Simulation summary

| compound | space group | case | theory | remark | result | experiment |
|---|---|---|---|---|---|---|
| Ga3As2Sb | P3m1 | - | PBE0 | - | theoretical lowest direct band-gap energy E_dir 0.973 eV | - |
| La2CoIn5Ga5 | I-4m2 | +0.5% biaxial strain in the (100) plane | GGA-PBEsol | - | theoretical bandgap 0.00 eV | - |
| AgSn2Sb2 | P-3m1 | 2 GPa | GGA-PBEsol | - | theoretical bandgap 0.00 eV | - |
| NaLaSn2O6 | I-42m | +2% biaxial strain parallel to (110) | GGA-PBE | - | theoretical lowest direct band-gap energy E_dir 1.759 eV | - |
| dichromium pentafluoride | C2/c | spins antiparallel between neighbouring (110) planes | HSE03 | - | theoretical lowest direct band-gap energy E_dir 2.487 eV; maximum site-projected spin moment 3.752 μ_B | Cr2F5 (C2/c): ordered moment = 3.59 μB (for Cr, 2 K, neutron powder diffraction) |
| Al4TeSe2S | Cm | - | revPBE | - | ΔE_f -0.45 eV atom⁻¹ | - |
| Nb2CN | Cmmm | - | GGA-PBE | - | near-Fermi-level density of states (DOS, window half-width ≈ 0.4 eV) 0.398 states/eV per atom | - |
| Cd4SSe2Te | P3m1 | - | TASK | - | reciprocal of the direction-averaged inverse hole effective mass 0.383 m_e | - |
| hafnium titanate | Pnc2 | -2.4% biaxial strain parallel to (001) | LAK | - | theoretical bandgap 3.78 eV | HfTiO4 (orthorhombic, Pbcn): optical gap = 3.42 eV (film, annealed, indirect allowed transition, XPS Hf:Ti 0.38:0.62, optical absorption) |
| scheelite-type NaO4I | I41/a | at 3 GPa | HSE06@PBE | - | theoretical lowest direct band-gap energy E_dir 3.892 eV | - |
| CdHgS2 | P3m1 | +2.4% biaxial strain parallel to (10-10) | Stillinger-Weber (force field) | without LO-TO splitting | highest Γ-point phonon frequency 362 1/cm | - |
| Bi2Te2S | - | two-dimensional structure, uniaxial strain of +1.2% parallel to the shortest primitive vector | HSE | - | theoretical bandgap 1.43 eV | - |